Simulation summary

Formula & Symmetry & experimental value & Functional & Remark & Result \\
\hline
B20 MnSi & P213, cubic & ordered moment 0.4 μB (B20, for Mn, approximate, low-temperature helical phase) & GGA-PBEsol & - & spin moment of Mn 0.91 μB \\
braunite (Mn7SiO12) & - & - & AM05 & - & spin moment of Mn 3.80 μB \\
hexagonal MnPtGa & P63/mmc & - & r²SCAN+D3 & - & spin moment of Mn 4.00 μB \\
Heusler Ru2MnGe & - & ordered moment 3.8 μB (for Mn, neutron diffraction) & B3LYP & - & spin moment of Mn 3.71 μB \\
rutile MnF2 & - & ordered moment 5 μB (rutile, for Mn) & GGA-PBE & - & spin moment of Mn 4.17 μB \\
tetragonal Ba1 Mn2 Sb2 & I4/mmm, tetragonal & ordered moment 3.83 μB (for Mn, at 6 K, by neutron diffraction, on a single crystal) & r²SCAN+rVV10 & - & spin moment of Mn 4.12 μB \\
tetragonal Mn1 Sn2 & I4/mcm, tetragonal & ordered moment 2.33 μB (for Mn, neutron diffraction) & HSEsol & - & spin moment of Mn 4.04 μB \\
AlB2-type MnB2 & - & ordered moment 2.6 μB (for Mn, 77 K) & GGA-PBE & - & spin moment of Mn 2.22 μB \\
triclinic K2Mn(SO4)2·2H2O & P-1, triclinic & - & GGA-PBE & - & spin moment of Mn 4.21 μB \\
cubic Cs2KMnF6 & - & - & revTPSS & - & spin moment of Mn 3.21 μB \\
α-MnMoO4 & C2/m, monoclinic & - & revPBE+D3 & D3 may have made this false & spin moment of Mn 3.94 μB \\
Bi2MnTe4 & R-3m & ordered moment 4.04 μB (for Mn, 10 K, neutron powder diffraction) & BEEF-vdW & - & spin moment of Mn 4.38 μB \\
L21 Mn2VAl & - & ordered moment 1.5 μB (for Mn, give or take 0.3, by neutron diffraction), ordered moment 0.9 μB (for V, by neutron diffraction) & MS2 & - & spin moment of Mn 1.51 μB; spin moment of V 1.00 μB \\
orthorhombic Ba1 F4 Mn1 & Cmc21, orthorhombic & ordered moment 4.8 μB (for Mn, neutron diffraction) & vdW-DF2 & - & spin moment of Mn 4.12 μB \\
monoclinic B4 Mn1 & P21/c, monoclinic & - & rVV10 & - & spin moment of Mn 0.00 μB \\
tetragonal Mn1 Ni1 & P4/mmm, tetragonal & Mn1 Ni1 (CuAu type, P4/mmm): ordered moment 3.8 μB (for Mn, 0 K) & vdW-DF-cx & - & spin moment of Mn 2.92 μB; spin moment of Ni 0.00 μB \\
cubic perovskite KMnF3 & Pm-3m & ordered moment 5 μB (perovskite, for Mn) & PBE0 & - & spin moment of Mn 4.25 μB \\
monoclinic Mn1 P1 S3 & C2/m, monoclinic & ordered moment 4.43 μB (for Mn, by neutron diffraction) & r²SCAN+D4 & - & spin moment of Mn 4.34 μB \\
half-Heusler MnNiSb & F-43m, cubic & ordered moment 3.79 μB (for Mn, at 15 K, by polarised neutron scattering), ordered moment 0.19 μB (for Ni, at 15 K, by polarised neutron scattering) & PBE+D3 & - & spin moment of Mn 3.56 μB; spin moment of Ni 0.31 μB \\
CuAu-I-type MnPt & - & ordered moment 4.3 μB (powder, for Mn, 295 K, neutron diffraction) & vdW-DF2 & - & spin moment of Mn 3.79 μB \\
MnNb2O6 & Pbcn & - & PBE0 & - & spin moment of Mn 4.24 μB \\
hexagonal Ba1 Mn1 O3 & P63mc, hexagonal & Ba1 Mn1 O3 (P63/mmc): ordered moment 1.31 μB (for Mn, 1.7 K, neutron powder diffraction) & RPBE & - & spin moment of Mn 2.29 μB \\
cubic Cu2 In1 Mn1 & Fm-3m, cubic & - & PBE+D3 & - & spin moment of Mn 3.54 μB \\
half-Heusler MnIrSn & - & - & BEEF-vdW & - & spin moment of Mn 3.72 μB \\
Pb2MnO4 & P-421c & - & r²SCANh & - & spin moment of Mn 2.54 μB \\
scacchite (MnCl2) & - & - & revTPSS & - & spin moment of Mn 4.38 μB \\
cubic Mn1 Pd2 Sn1 & Fm-3m, cubic & ordered moment 4.2 μB (for Mn) & vdW-DF2 & - & spin moment of Mn 4.02 μB \\
orthorhombic Mn2 O4 Si1 & Pnma, orthorhombic & ordered moment 2.56 μB (tephroite, single crystal, for Mn, 20 K, M1 site, antiferromagnetic component, in applied magnetic field, polarized neutron diffraction) & rev-vdW-DF2 & - & spin moment of Mn 4.11 μB \\
CsMnBr3 & P63/mmc & ordered moment 3.5 μB (CsNiCl3 type, for Mn, 4.5 K) & r²SCAN0 & - & spin moment of Mn 4.59 μB \\
cubic Ga4 Mn1 & Im-3m, cubic & ordered moment 0.8 μB (for Mn, at 1.5 K, by neutron powder diffraction, on a polycrystal) & LAK & - & spin moment of Mn 2.59 μB \\
tetragonal Ge2 Mn1 Na2 Se6 & I4/mcm, tetragonal & - & BLYP & - & spin moment of Mn 4.17 μB \\
rhodochrosite (MnCO3) & R-3c, rhombohedral & ordered moment 5 μB (calcite, for Mn) & HSEsol & - & spin moment of Mn 4.28 μB \\